r²SCAN, of the electrons alone predicts that (SeOCl2)2(Cl2) (P-1) has a refraction index of 1.763 and a birefringence δ of 0.296. HSE06, of the electrons alone, at long wavelengths gives LaB$_3$O$_6$ (R3, no. 146) a refraction index of 1.863 and a birefringence δ of 0.006. As measured, LaB3O6 (phase not stated) has a refractive index of 1.694 (at 589 nm, least principal value). HSE06, of the electrons alone, at long wavelengths predicts that BeSiO$_3$ (Aem2, no. 39) has a refraction index of 1.577 and a birefringence δ of 0.019. r²SCAN, of the electrons alone, at long wavelengths gives CsSrTeCl (P4/nmm, no. 129) a refraction index of 1.923 and a birefringence δ of 0.110. r²SCAN, of the electrons alone, at long wavelengths gives Se$_8$IBr (P1, no. 1) a refraction index of 2.822 and a birefringence δ of 0.696. r²SCAN, of the electrons alone predicts that MgW$_3$N$_6$ (P6$_3$/mmc, no. 194) has a refraction index of 3.394 and a birefringence δ of 0.817. r²SCAN, of the electrons alone, at long wavelengths predicts that Ba$_2$AcNbO$_6$ (P2$_1$/c, no. 14) has a refraction index of 2.094 and a birefringence δ of 0.013. PBEsol, of the electrons alone, at long wavelengths predicts that GdNbO4 (C2/c) has a refraction index of 2.269 and a birefringence δ of 0.132. r²SCAN, of the electrons alone predicts that Si3H3OBr7·H2O (P1) has a refraction index of 1.592 and a birefringence δ of 0.033. r²SCAN, of the electrons alone, at long wavelengths predicts that CsLi$_3$(N$_3$)$_4$ (C2, no. 5) has a refraction index of 1.582 and a birefringence δ of 0.434. r²SCAN, of the electrons alone gives LiGeP (P6$_3$mc, no. 186) a refraction index of 3.220 and a birefringence δ of 0.594. r²SCAN, of the electrons alone, at long wavelengths gives RuSi$_4$P$_4$ (P1, no. 1) a refraction index of 3.670 and a birefringence δ of 0.101. r²SCAN, of the electrons alone, at long wavelengths predicts that Au$_4$I$_3$Cl (Cmm2, no. 35) has a refraction index of 2.490 and a birefringence δ of 0.251. HSE06, of the electrons alone, at long wavelengths gives Y$_3$AlO$_6$ (Cmc2$_1$, no. 36) a refraction index of 1.876 and a birefringence δ of 0.019. r²SCAN, of the electrons alone, at long wavelengths gives SrZn$_2$P$_2$ (P$\bar{3}$m1, no. 164) a refraction index of 3.086 and a birefringence δ of 0.097. r²SCAN, of the electrons alone predicts that YbZrF$_6$ (Fm$\bar{3}$m, no. 225) has a refraction index of 2.341 and a birefringence δ of 0.000. r²SCAN, of the electrons alone, at long wavelengths gives Cs$_3$Au$_3$Sb$_2$ (R$\bar{3}$m, no. 166) a refraction index of 2.641 and a birefringence δ of 0.254. r²SCAN, of the electrons alone gives CsAg3TiS4 (P-43m) a refraction index of 2.175 and a birefringence δ of 0.000. r²SCAN, of the electrons alone, at long wavelengths predicts that CsCdCl$_3$ (P4/mmm, no. 123) has a refraction index of 1.779 and a birefringence δ of 0.038. Measurements on CsCdCl3 (P63/mmc) find a refractive index of 1.75 (at 589 nm, along c, grain immersion in white light). r²SCAN, of the electrons alone predicts that Ti$_2$O$_3$Cl$_2$ (I2$_1$3, no. 199) has a refraction index of 1.612 and a birefringence δ of 0.000. r²SCAN, of the electrons alone predicts that MgB$_2$O$_4$ (Ama2, no. 40) has a refraction index of 1.697 and a birefringence δ of 0.010. As measured, MgB2O4 (phase not stated) has a refractive index of 1.605 (at 589 nm, least principal value). PBEsol+U, of the electrons alone, at long wavelengths gives beta-MnO$_2$ a refraction index of 3.393 and a birefringence δ of 0.060. In the lab, it shows a refractive index of 2.4 (pyrolusite, at 589 nm). r²SCAN, of the electrons alone gives Sr(OH)$_2$·H$_2$O (Pc, no. 7) a refraction index of 1.610 and a birefringence δ of 0.055. r²SCAN, of the electrons alone, at long wavelengths predicts that double perovskite Ba$_2$LuNbO$_6$ has a refraction index of 2.132 and a birefringence δ of 0.000.